Computed values

1. MnPd3Au2Ni6 (Pmm2): MACE-MPA-0 (machine-learned potential) mean atomic volume 13.6 Å³/atom
2. K4Cd2PbSn (Amm2): PBEsol mean atomic volume 36.9 Å³/atom
3. La4Pd4ZnSn3 (Pm): HSE06 mean atomic volume 23.9 Å³/atom
4. Nb2CrMn (Fm-3m): r2SCAN mean atomic volume 14.4 Å³/atom
5. Co2Pt2Ni3 (R3m): EAM (force field) mean atomic volume 12.0 Å³/atom
6. Sr2Pt4Si3 (I-4m2): r2SCAN mean atomic volume 19.5 Å³/atom
7. β-Si3N4 (P63/m): r2SCAN mean atomic volume 10.4 Å³/atom; vs observed: volume = 10.39 Å³/atom (150 K, diffraction)
8. Mn4Ir2Rh4Pt2Al3Ga (Fmm2): PBEsol mean atomic volume 13.6 Å³/atom
9. AgIn2PTe2 (I-4m2): BEEF-vdW mean atomic volume 32.7 Å³/atom
10. Hg3SSe2 (Cc): PET-OMat-S (machine-learned potential) mean atomic volume 29.5 Å³/atom
11. Y2SiGe2 (C2/m): PBEsol mean atomic volume 20.3 Å³/atom
12. RuSnPb7 (P-6): r2SCAN+SOC mean atomic volume 28.2 Å³/atom
13. Pd2As3N (P21): PET-MAD-S 1.6 (machine-learned potential) mean atomic volume 16.4 Å³/atom
14. Sr4Ni2AgAuAl8 (Cm): r2SCAN mean atomic volume 22.2 Å³/atom
15. CaSn2Te3 (P-3m1): MACE-MPA-0 (machine-learned potential) mean atomic volume 33.3 Å³/atom
16. Sr2NiGe (R3m): PBEsol mean atomic volume 30.4 Å³/atom
17. IrB (Cmcm): r2SCAN+SOC mean atomic volume 11.5 Å³/atom
18. YPtNi (P-62m): r2SCAN mean atomic volume 17.4 Å³/atom
19. Mg4SiGeSe8 (F-43m): PET-MAD-S 1.6 (machine-learned potential) mean atomic volume 22.6 Å³/atom
20. Sc4ZrRu5 (P4/mmm): r2SCAN mean atomic volume 16.5 Å³/atom
21. Cs4KRb3Cd8Sb4As4 (P1): HSE06 mean atomic volume 33.6 Å³/atom
22. MgAgCu2 (I-4m2): PBEsol mean atomic volume 14.2 Å³/atom
23. Ag2In3Sn2 (C2/m): PBEsol mean atomic volume 23.1 Å³/atom
24. Ta3SiGe5 (C2): r2SCAN mean atomic volume 15.8 Å³/atom